Ga2B3As3Sb2 (Imm2, No. 44) by DFT-PBEsol -> density of states within about 0.2 eV of the Fermi level 0.083 states/eV per atom, shear modulus (Hill average) 58.34 GPa, Young's modulus (Hill average) 144.4 GPa, Poisson's ratio (Hill average) 0.238, Vickers hardness (empirical estimate) 8.809 GPa, longitudinal speed of sound in a polycrystal 5.458 km/s
Au5Cu (P4/mmm, No. 123) by DFT-r2SCAN -> lowest optical phonon at the zone centre (negative if imaginary) 34.21 cm⁻¹
FeAgO4 (I-4, No. 82) by optB86b-vdW -> magnetic moment 0.16 μB/atom
barium aluminum niobate (Fm-3m, No. 225), +3% uniaxial strain along [111] by MACE-MPA-0 (machine-learned potential) -> volume 13.3 Å³/atom
molybdenum mononitride (P6_3/mmc, No. 194), +1% uniaxial strain along [0001] by DFT-r2SCAN -> volume 10.0 Å³/atom [observed: unstrained MoN (P63mc): volume = 10.01 Å³/atom (diffraction)]
Ba3SrCa4Sb4 (Amm2, No. 38) by DFT-PBEsol -> formation energy -0.97 eV/atom
calcium dioxide (C2/c, No. 15), +3% uniaxial strain along [010] by DFT-HSE06 -> calculated band gap 5.31 eV
elemental sulfur (Cmcm, No. 63) by r2SCAN+D3(BJ) -> volume 23.7 Å³/atom [observed: S (Fddd): volume = 25.78 Å³/atom (diffraction)]